First-principles data

Calculations on a two-dimensional (2D) nanosheet of ZrS$_{2}$ with DFT-HSE06 yield an ionization energy of 7.06 eV. With DFT-HSE06, we obtain for Sr₂UP₂O₁₀ [C2/m] a calculated band gap of 4.37 eV. With DFT-r2SCAN, we obtain for Zr$_{4}$RuCo [I422, tetragonal] a volume of 19.4 Å³/atom. Calculations on C$_{22}$H$_{14}$ [P$\bar{1}$, triclinic] (at 0.5 GPa) with r2SCAN+D3(BJ) (remark: doubtful: the cell isn't fully relaxed) yield a volume of 8.7 Å³/atom. In experiments on C22H14 (P-1) at ambient pressure, the volume is 9.94 Å³/atom (200 K, diffraction).